First-principles data

We ran MACE-MPA-0 (machine-learned potential) on monoclinic GaTlMg2Li2O6 in #5 and found that its volume is 10 Å³/atom.
When tetragonal GaTi2 in #139 is calculated with DFT (r2SCAN), the volume is 16 Å³/atom. In experiments on GaTi2 (P63/mmc), the volume is 16.15 Å³/atom (diffraction).
We ran DFT (r2SCAN) on tetragonal FeTi4 in #87 and found that its volume is 15 Å³/atom.
When tetragonal Pb2CdBeP4 in #82 is calculated with DFT-PBEsol, the volume is 23 Å³/atom.
When tetragonal Sn4Sr3BaO12 in #123 is calculated with MACE-MPA-0 (machine-learned potential), the volume is 14 Å³/atom.
We ran DFT (r2SCAN) on monoclinic LiO8 in #5 (ε_biax = -0.8% in the (001) plane) and found that its volume is 10 Å³/atom.
We ran DFT-PBEsol on In5N2AsSb2 in Cm and found that its volume is 24 Å³/atom.
We ran BEEF-vdW on Ca4Sn3As5 in Cm and found that its volume is 26 Å³/atom.